DFT results

formula  space group  system  experiment  functional  remark  result
Kr  Fm-3m  -  -  HSE06+D3  -  volume 56.4 Å³/atom
orthorhombic gallium aluminum nitride GaAl2N3  Amm2, no. 38  -  -  r²SCAN  -  mean electron effective mass 0.27 m_e
TaCo2  Fd-3m  +0.75% biaxial strain in the (001) plane  -  HISS  -  calculated band gap 0.00 eV
cubic lithium lutetium platinum germanide LiLuPtGe  F-43m, no. 216  -  -  optB86b-vdW  -  longitudinal speed of sound in a polycrystal 3.808 km/s; transverse speed of sound in a polycrystal 1.952 km/s; elastic Debye temperature 255.3 K
NaBa2O6At  Fm-3m  -  -  PET-MAD-S 1.6 (machine-learned potential)  -  lowest optical phonon at the zone centre (negative if imaginary) -45.28 cm⁻¹
tetragonal manganese nickel nitride MnNiN2  I-42d, no. 122  -  -  PET-OMat-S (machine-learned potential)  -  formation energy -0.18 eV/atom
rhombohedral Li5HF4  R-3m, no. 166  +4.5% equibiaxial strain in (0001)  -  HSE  -  calculated smallest direct gap 6.901 eV; hole mass (harmonic mean over directions) 1.538 m_e; energy relative to the unstrained cell 14.19 meV/atom; mean in-plane stress, positive in tension 6.244 GPa
monoclinic PtMoSe3Te  Pm, no. 6  -  -  LDA  -  volume 21.1 Å³/atom
orthorhombic CN6O  Pnma, no. 62  +0.75% equibiaxial strain in (001)  CN6O (Pnma): a = 5.431, b = 5.797, c = 13.8 Å (150 K, diffraction, on the paper's own axes)  r²SCAN+D3(BJ)  doubtful: the pseudopotential, basis or grid may have caused an error  lattice constant a 5.411 Å; lattice constant b 5.549 Å; lattice constant c 13.80 Å; density 1.796 g/cm³
trigonal Na3K3Zn2NiO6  P31m, no. 157  -  -  HSE  -  net magnetic moment 0.19 μB/atom
tetragonal intermetallic Fe5CoRh2  I4/mmm, no. 139  -0.75% equibiaxial strain in (001)  -  rMS-RPBEl  -  net magnetic moment 2.29 μB/atom
monoclinic RuAg2O2F4  C2/m, no. 12  -2% equibiaxial strain in (010)  -  r²SCAN  -  energy relative to the unstrained cell 1.364 meV/atom; mean in-plane stress, positive in tension -0.477 GPa
cubic barium tin oxide Ba6SnO8  Fm-3m, no. 225  -  -  G0W0+BSE  -  refractive index at 589 nm with excitons 1.971
orthorhombic K4Li2AlGaP4  I222, no. 23  pressure: 2 GPa  -  HSE  -  volume 21.8 Å³/atom
cubic intermetallic LuNbCo4  F-43m, no. 216  -  -  MACE-MPA-0 (machine-learned potential)  -  volume 13.8 Å³/atom
tetragonal titanium silver germanide TiAgGe2  P4/nmm, no. 129  -  -  PET-MAD-S 1.6 (machine-learned potential)  -  volume 16.6 Å³/atom
orthorhombic magnesium vanadium oxide MgVO3  Cmcm, no. 63  -3% equibiaxial strain in (010)  -  LDA+U  -  net magnetic moment 0.20 μB/atom
monoclinic calcium indium iodide CaIn2I4  C2/m, no. 12  -  -  r²SCAN  -  volume 41.9 Å³/atom
monoclinic C7H8Te  P2_1, no. 4  -  -  rVV10  -  volume 11.2 Å³/atom
rhombohedral scandium indium gallium nitride Sc3In2Ga2N7  R3m, no. 160  -  -  GW (G₀W₀@r²SCAN)  -  calculated smallest direct gap 2.974 eV
monoclinic platinum niobium selenide PtNb2Se6  C2/m, no. 12  pressure: 1 GPa  -  GFN1-xTB (tight binding)  -  density of states within about 0.2 eV of the Fermi level 0.426 states/eV per atom
tetragonal intermetallic UNiSn2  P4/nmm, no. 129  -  -  AM05  not the ground state  net magnetic moment 0.34 μB/atom
tetragonal EuAgTeF  P4/nmm, no. 129  -  -  r²SCAN  -  volume 22.2 Å³/atom
triclinic C10H6Cl2N2S2  P-1, no. 2  pressure: 2 GPa  -  r²SCAN+D3(BJ)  -  mean electron effective mass 0.80 m_e